formula, space group, case, functional, remark, ω_max(Γ) [cm^-1], experiment
LaZrCo2Si2, "P-3m1, #164", -, PBEsol, without LO-TO splitting, 325, -
Bi2ScAlO6, "R-3, #148", -, r2SCAN, without LO-TO splitting, 699, -
LiCuAl2S4, I-4, on the lattice of LiCuAl2Se4, LDA, without LO-TO splitting, 376, -
ScAgS2, "P-3m1, #164", -, LDA, without LO-TO splitting, 320, -
Ba2CdH6, "Fm-3m, #225", in the Ba2MgH6 lattice, PBEsol, without LO-TO splitting, 1198, -
NaPt2S3, "R-3m, #166", in the NaPt2Se3 lattice, PBEsol, without LO-TO splitting, 356, -
Nb2C, "P-3m1, #164", -, r2SCAN, without LO-TO splitting, 614, -
fluorite CeO2, -, under +1.5% shear between [001] and [110], r2SCAN, without LO-TO splitting, 436, "unstrained CeO2 (fluorite, Fm-3m): highest zone-centre phonon 465 cm⁻¹"
NbAg4, "I4/m, #87", in the NbPd4 lattice, PBEsol, without LO-TO splitting, 238, -
SrMgAsBr, "P4/nmm, #129", -, r2SCAN, without LO-TO splitting, 276, -
MoRu3, "P6_3/mmc, #194", -, HSE06, without LO-TO splitting, 249, -
SrHfO3, "Cmcm, #63", ε_biax = +2% in the (001) plane, PBEsol, without LO-TO splitting, 793, -
Sb4O2S2TeSe, Cm, -1% uniaxial strain along [010], r²SCAN+D3(BJ), without LO-TO splitting, 610, -
MoP2, Cmc21, -2% biaxial strain in the (100) plane, r2SCAN, without LO-TO splitting, 565, -
ScIrZn2, I4/mmm, -, PET-OMAD-S (machine-learned potential), without LO-TO splitting, 284, -
Al2P, "P-3m1, #164", -, LDA, without LO-TO splitting, 363, -
InB4P5, Imm2, -, GFN1-xTB (tight binding), doubtful: it relaxed to a cell whose proportions differ from the given one's by over 8%; without LO-TO splitting, 761, -
CaZn2WO6, "R3, #146", -, r²SCAN+D3(BJ), without LO-TO splitting, 831, -
CaSnO2, "Pmmn, #59", -, SevenNet-0 (machine-learned potential), without LO-TO splitting, 633, -
Zr5Co, "P4/mmm, #123", -, r2SCAN, without LO-TO splitting, 206, -
Pd6CuAu2Zn3, "Cmmm, #65", under 20 GPa pressure, r2SCAN, without LO-TO splitting, 267, -
Ca2MgO3, "Immm, #71", -, r²SCAN+D4, without LO-TO splitting, 483, -
BaMg2Zn2, "Cmmm, #65", -, HSE12s, without LO-TO splitting, 202, -
In5AlP4Sb2, "P3m1, #156", -1.5% [1-100] uniaxial strain, SevenNet-l3i5 (machine-learned potential), without LO-TO splitting, 408, -
HfZr2Au, "P4/mmm, #123", -, PET-OMat-S (machine-learned potential), without LO-TO splitting, 173, -
WReS3Te, "P3m1, #156", -, r²SCAN+D3(BJ), without LO-TO splitting, 433, -
Li6PO5I, "F-43m, #216", -, r2SCAN, without LO-TO splitting, 1018, -
Ca2AlGaSb2O10, "C2, #5", -, r2SCAN, without LO-TO splitting, 859, -
Li3PSe3S, "Cm, #8", -, r2SCAN, without LO-TO splitting, 512, -
BaMgAsBr, "P4/nmm, #129", "+2% (110) biaxial strain, out-of-plane dimension fixed", PBEsol, without LO-TO splitting, 258, -
ordered Sn0.25Si0.75, "P3m1, #156", -, PBEsol, without LO-TO splitting, 457, -
MgHfIrAl, "F-43m, #216", -, BEEF-vdW, without LO-TO splitting, 333, -